Task: estimate the r2SCAN+rVV10 result for intermetallic Cr4AlGa (space group P4/nmm, tetragonal).
Answer: calculated band gap 0.00 eV

Task: estimate the vdW-DF2 result for K3SeO4F (space group I4/mcm, tetragonal).
Answer: calculated band gap 4.08 eV

Q: What does HSE06 give for NaTaSe3 (space group Pnma) (at 3 GPa)?
A: The calculated band gap is 0.00 eV.

Task: estimate the TPSS result for intermetallic CaIr2In2 (space group I4/mmm, tetragonal) (+3% uniaxial strain along [001]).
Answer: calculated band gap 0.00 eV

Q: What does HSE06 give for TiNb2Mo4 (space group R3m)?
A: The calculated band gap is 0.00 eV.

Q: What does LDA give for Sr2Pt4Si3 (space group I-4m2) (-2% biaxial strain in the (100) plane)?
A: The calculated band gap is 0.00 eV.

Q: What does AM05 give for intermetallic Hf3Nb3Pt2 (space group Pmm2, orthorhombic) (-4.5% uniaxial strain along [010])?
A: The calculated band gap is 0.00 eV.

Task: estimate the HSE06 result for the titanium molybdenum selenide TiMoSe4 (space group Cmm2, orthorhombic).
Answer: calculated band gap 0.00 eV

Q: What does SG4 give for the uranium tungsten nitride UWN4 (space group P4/mmm, tetragonal) (+0.5% biaxial strain in the (001) plane)?
A: The calculated band gap is 0.00 eV.

Q: What does HSE06 give for Mg2In4AlZnSn4 (space group I222, orthorhombic) (-1% biaxial strain in the (010) plane)?
A: The calculated band gap is 0.00 eV.

Task: estimate the optB86b-vdW+U result for the titanium manganese oxide TiMnO3 (space group R3c, rhombohedral).
Answer: calculated band gap 2.46 eV

Q: What does HSE06 give for intermetallic CoNi2Pt3Al6 (space group Pm, monoclinic) (on the lattice of CoNi2Cu3Al6)?
A: The calculated band gap is 0.00 eV.

Task: estimate the revPBE0 result for InLuGe2O7 (space group C2/m).
Answer: calculated band gap 5.52 eV

Q: What does TM give for γ-TeO2 (+2.25% shear strain between [010] and [100])?
A: The calculated band gap is 3.11 eV.
In experiments on unstrained TeO2 (amorphous), the optical gap is 3.37 eV.

Task: estimate the r2SCAN result for intermetallic Tl8Al (space group I4/mmm, tetragonal) (on the lattice of In8Al).
Answer: calculated band gap 0.00 eV

Q: What does HSE06 give for Sn5STe4 (space group R-3m, rhombohedral) (+2% biaxial strain in the (10-10) plane)?
A: The calculated band gap is 0.00 eV.

Task: estimate the PBEsol result for intermetallic TaTi5Pt2 (space group P-4m2, tetragonal) (on the lattice of TaTi5Fe2).
Answer: calculated band gap 0.00 eV

Task: estimate the PBEsol result for GeSb2S4 (space group I-4m2).
Answer: calculated band gap 0.00 eV

Task: estimate the HSE06+D3 result for C10H10Cl2CdN6O2 (space group P-1, triclinic) (-1.2% biaxial strain in the (001) plane).
Answer: calculated band gap 3.87 eV

Task: estimate the revM11 result for Ag2ScAlO4 (space group P2/m).
Answer: calculated band gap 8.93 eV

Q: What does HSE06+D3 give for O (space group P42/mnm, tetragonal) (at 3 GPa)?
A: The calculated band gap is 3.19 eV.

Q: What does SCAN+rVV10 give for intermetallic RhLi7 (space group Fm-3m, cubic) (+1.12% shear strain between [001] and [110])?
A: The calculated band gap is 0.00 eV.

Task: estimate the OFR2 result for the indium gallium phosphide In4GaP5 (space group I-4, tetragonal).
Answer: calculated band gap 0.87 eV
Experimentally, Ga0.2In0.8P (alloy, F-43m) has a band gap of 1.54 eV (single crystal, 300 K, direct, absorption).

Q: What does PBEsol give for the barium rhodium boride BaRh2B2 (space group I4/mmm, tetragonal)?
A: The calculated band gap is 0.00 eV.

Task: estimate the evGW0@r2SCAN result for SiO2 (space group P6222, hexagonal).
Answer: calculated band gap 9.28 eV
When SiO2 (amorphous, fused silica) is measured, the band gap is 8.9 eV.

Q: What does BEEF-vdW give for CdZnSSe (space group P63mc, hexagonal)?
A: The calculated band gap is 1.07 eV.
As measured, Cd0.5Zn0.5S0.5Se0.5 (wurtzite, P63mc) has a band gap of 2.45 eV (film, 300 K, optical transmission).

Task: estimate the TASK result for the gallium indium nitride GaIn3N4 (space group C2/m, monoclinic).
Answer: calculated band gap 1.06 eV

Q: What does HSE06 give for Ti2Zr2O (space group P4/mmm)?
A: The calculated band gap is 0.00 eV.

Task: estimate the PBEsol result for the scandium palladium antimonide ScPd2Sb (space group P63/mmc, hexagonal).
Answer: calculated band gap 0.00 eV

Task: estimate the HSE06 result for Al4N3As (space group Cm, monoclinic) (remark: doubtful).
Answer: calculated band gap 0.28 eV

Task: estimate the HSE06 result for the barium zinc oxide BaZnO2 (space group P3121, trigonal) (+2% uniaxial strain along [0001], other dimensions held).
Answer: calculated band gap 3.84 eV

Q: What does HSE06 give for SnSi3S8 (space group C2, monoclinic) (on the lattice of SnSi3Se8)?
A: The calculated band gap is 3.46 eV.